When AgCdPS4 [I-4, No. 82] is calculated with LDA, the direction-averaged hole mass m_h (harmonic mean) is 0.732 m₀.
When Cu2HgSiSe2Te2 [Aem2] is calculated with PET-MAD-S 1.6 (machine-learned potential), the compression modulus is 55 GPa.
When ZnMoN2 [P63/mmc, No. 194] is calculated with GGA-PBEsol, the volume per atom is 10 Å³/atom.
We ran SevenNet-0 (machine-learned potential) on SrMnPb [P4/nmm] (remark: not the ground state) and found that its G_H is 14.22 GPa, its Young's modulus (Voigt–Reuss–Hill average) is 36.51 GPa, its elastic stiffness constant C11 is 53.34 GPa, its elastic stiffness constant C12 is 16.71 GPa, its elastic stiffness constant C13 is 20.37 GPa and its elastic stiffness constant C33 is 35.53 GPa.
When vanadyl arsenate [P4/nmm, No. 129] is calculated with SevenNet-0+D3(BJ) (machine-learned potential), the compression modulus is 41 GPa.
We ran HSE on HfPtO4 [I41md, No. 109] and found that its ΔH_f is -2.1 eV per atom.
When CaCdPH [R-3m] is calculated with AM05, the direction-averaged hole mass m_h (harmonic mean) is 0.285 m₀.
We ran PET-OMat-S (machine-learned potential) on V5Ga2C3 [R-3m, No. 166] and found that its compression modulus is 173 GPa.
We ran GGA-PBEsol on Ni2CuSn [Fm-3m, No. 225] and found that its volume per atom is 13 Å³/atom. In experiments on Ni2CuSn (Fm-3m), the volume is 13.05 Å³/atom (diffraction).
We ran HSE on PbCoS2 [P4/nmm, No. 129] (alternating spin-up and spin-down (100) planes) (remark: doubtful) and found that its total magnetic moment per atom is 0.0 μB per atom.
When ZrRuFeSn [P4/nmm, No. 129] is calculated with r²SCAN, the crystal density is 9.629 g/cm3 and the mean nearest-neighbor separation is 2.724 angstrom.
When cubic potassium hexachlororhenate(IV) (uniaxial ε_[001] = +3%, ε_⊥ = 0) is calculated with GGA-PBEsol (remark: not the ground state), the total magnetic moment per atom is 0.3 μB per atom.